## RbCs4F5 (C2/m)
DFT-r2SCAN results
mean electron mass: 0.43 m_e

## In3Al2AsSb4 (R3m, No. 160), +1% biaxial strain in the (10-10) plane
DFT-PBEsol results
energy relative to the unstrained cell: 1.611 meV/atom
mean in-plane stress, positive in tension: 0.855 GPa

## K2ThCu2S4 (C2/m, No. 12), at 4.5 GPa
DFT-HSE06 results
theoretical smallest direct gap: 1.881 eV
measured: K2ThCu2S4 (C2/m) at ambient pressure: band gap 2.17 eV (optical measurement)

## BN (F-43m), -1.5% uniaxial strain along [111], other dimensions held
DFT-PBEsol results
energy relative to the unstrained cell: 4.392 meV/atom
uniaxial stress, positive in tension: -15.64 GPa